K2MoOCl5 (#107)
functional: PBEsol
magnetic moment: 0.1 μB/atom

Pt2CoAl2 (I4/mmm)
functional: PBEsol
magnetic moment: 0.3 μB/atom

Mn2CrGeS6 (R3), +4.5% uniaxial strain along [0001]
functional: r2SCAN
magnetic moment: 1.0 μB/atom

NiAsO2 (P1), spins alternating (110) planes
functional: PBEsol
magnetic moment: 0.0 μB/atom

ZrMnGe (#139)
functional: PBEsol
magnetic moment: 0.6 μB/atom

IrCo3 (#44)
functional: OFR2
magnetic moment: 1.3 μB/atom

UBiTe (P4/nmm), +2% biaxial strain in the (001) plane
functional: PBEsol
magnetic moment: 0.9 μB/atom
experiment: unstrained UBiTe (P4/nmm): saturation moment per atom = 0.7333 μB (single crystal, along c, 2 K, VSM magnetisation against field)

Mn2Ge (#194), spins alternating (11-20) planes
functional: r2SCAN
magnetic moment: 0.0 μB/atom